DFT results

With DFT-PBE, we obtain for BaPbHf2O6 (Pmm2, No. 25) (remark: without LO-TO splitting) an ω_max(Γ) of 713 cm⁻¹.
With MACE-MPA-0 (machine-learned potential), we obtain for WNiSi2 (P4/mmm, No. 123) (remark: without LO-TO splitting) an ω_max(Γ) of 301 cm⁻¹.
In experiments on unstrained SiC (3C (zinc blende), F-43m), the highest zone-centre phonon is 797.5 cm⁻¹ (292 K, FTIR reflectance). Calculations on 2H-carborundum (uniaxial [0001] strain of -1%) with Tersoff (force field) (remark: without LO-TO splitting) yield an ω_max(Γ) of 1012 cm⁻¹.
Measurements on InP (zincblende, F-43m) find a highest zone-centre phonon of 308.2 cm⁻¹ (4.2 K, quoted from earlier work). Calculations on rock-salt InP (Fm-3m) with optB88-vdW (remark: without LO-TO splitting) yield an ω_max(Γ) of 150 cm⁻¹.
Calculations on Ba2HfVS6 (P-3m1, No. 164) with PET-OMat-S (machine-learned potential) (remark: without LO-TO splitting) yield an ω_max(Γ) of 357 cm⁻¹.
Experiment gives unstrained Li2O (antifluorite, Fm-3m) a highest zone-centre phonon of 520 cm⁻¹ (powder, Raman spectroscopy). Calculations on dilithium oxide (Fm-3m, No. 225) (biaxially strained by -1% in the (111) plane) with LAK (remark: doubtful; without LO-TO splitting) yield an ω_max(Γ) of 593 cm⁻¹.
Experiment gives unstrained SrTiO3 (cubic perovskite, Pm-3m) a highest zone-centre phonon of 546 cm⁻¹ (earlier experimental reports). Calculations on strontium titanium trioxide (Amm2, No. 38) (uniaxial [100] strain of -0.8%) with DFT-r2SCAN (remark: without LO-TO splitting) yield an ω_max(Γ) of 553 cm⁻¹.
In experiments on unstrained Sc2O3 (Ia-3), the highest zone-centre phonon is 669 cm⁻¹ (powder, Raman). Calculations on scandium sesquioxide (R-3c, No. 167) (uniaxial [1-100] strain of -1%) with DFT-PBEsol (remark: without LO-TO splitting) yield an ω_max(Γ) of 642 cm⁻¹.